Computed values

B3LYP run on InGa3Sb4 [P-43m, No. 215], -1.5% biaxial strain in the (111) plane (remark: doubtful: the run may have ended in a false, metastable or unconverged electronic or spin state) finished: calculated smallest direct gap = 0.617 eV; vs measured: unstrained Ga0.75In0.25Sb (alloy, F-43m): band gap 0.5 eV (polycrystal, 300 K, electrical and optical)
WC run on CoPtCu2 [P2/m, No. 10], on the lattice of CoPtNi2 finished: magnetic moment = 0.42 μB per atom
rev-vdW-DF2 run on MgZnSc4O8 [F-43m, No. 216], -1.2% uniaxial strain along [001] finished: calculated band gap = 3.52 eV
GGA-PBE run on MnVCS [P3m1] finished: magnetic moment = 0.45 μB per atom
GGA-PBE run on KLuAg8Sb4 [C2/m, No. 12], at 3 GPa finished: calculated band gap = 0.00 eV
DFT-LDA run on HfWV2O8 [Cmmm, No. 65], no spin finished: density of states within about 0.4 eV of the Fermi level = 0.767 states/eV per atom
PET-MAD-S 1.6 (machine-learned potential) run on SrPd2AsP [I4mm] finished: shear modulus (Hill average) = 39.21 GPa, Young's modulus (Hill average) = 101.8 GPa, elastic constant C11 = 138.8 GPa, elastic constant C12 = 40.70 GPa, elastic constant C13 = 65.65 GPa, elastic constant C33 = 135.6 GPa
GGA-PBEsol run on Fe3CoPdNi [Amm2, No. 38] finished: volume = 11.6 Å³ per atom
PBE+D3(BJ) run on WS2 [P63/mmc] finished: static dielectric constant = 11.7
HSE06@PBE run on Ga6TeS2Se3 [P321, No. 150], -2.4% biaxial strain in the (0001) plane finished: calculated smallest direct gap = 2.263 eV
MACE-MPA-0 (machine-learned potential) run on MgZnSn2O6 [R3, No. 146], -0.75% biaxial strain in the (0001) plane finished: energy relative to the unstrained cell = 1.379 meV/atom, mean in-plane stress, positive in tension = -2.515 GPa
DFT-LDA run on Ag2Se [P212121], +1.5% biaxial strain in the (001) plane (remark: doubtful: it relaxed to a cell whose proportions differ from the given one's by over 8%) finished: volume = 18.9 Å³ per atom; vs measured: unstrained Ag2Se (P212121): volume 19.80 Å³/atom (diffraction)
DFT-LDA run on MoReSe4, two-dimensional (2D) nanosheet, -1% biaxial strain in its plane finished: work function = 4.49 eV
GGA-PBEsol run on SnSi3CGe3 [Cm], +1.5% biaxial strain in the (001) plane finished: volume = 20.1 Å³ per atom
PBE0 run on zinc blende aluminum phosphide [F-43m, No. 216], +2.25% shear strain between [110] and [001] (remark: doubtful: it includes the strain energy of another functional's geometry) finished: energy relative to the unstrained cell = 2.238 meV/atom
vdW-DF-C09 run on Sn3Ge4Si3 [Cm, No. 8], +2% biaxial strain in the (11-20) plane finished: energy relative to the unstrained cell = 8.040 meV/atom, mean in-plane stress, positive in tension = 2.224 GPa